[HSE03] SnCuSr [P63/mmc]: mean atomic volume = 27.7 Å³ per atom
[DFT-PBEsol] WTa3As4 [C2]: mean atomic volume = 16.7 Å³ per atom
[DFT-r2SCAN] fergusonite YNbO4 [C2/c]: mean atomic volume = 12.3 Å³ per atom; vs expt.: volume = 12.36 Å³/atom (diffraction)
[DFT (LDA)] MgGeP2 [I-42d]: mean atomic volume = 21.9 Å³ per atom
[r²SCAN+D3(BJ)-ATM] β-cristobalite AlPO4 [F-43m]: mean atomic volume = 17.5 Å³ per atom; vs expt.: AlPO4 (P3121): volume = 12.86 Å³/atom (diffraction)
[DFT-PBEsol] MgTe [P42/mnm], at 1.5 GPa: mean atomic volume = 33.3 Å³ per atom; vs expt.: MgTe (P63mc) at ambient pressure: volume = 33.00 Å³/atom (diffraction)
[PBEsol0] ordered In0.5Ga0.25Al0.25Sb0.75As0.25 [P1], -1% biaxial strain in the (001) plane: mean atomic volume = 28.9 Å³ per atom
[SevenNet-0 (machine-learned potential)] rutile VO2 [P42/mnm] (remark: doubtful: it relaxed to a cell whose proportions differ from the given one's by over 8%): mean atomic volume = 10.3 Å³ per atom; vs expt.: volume = 9.77 Å³/atom (diffraction)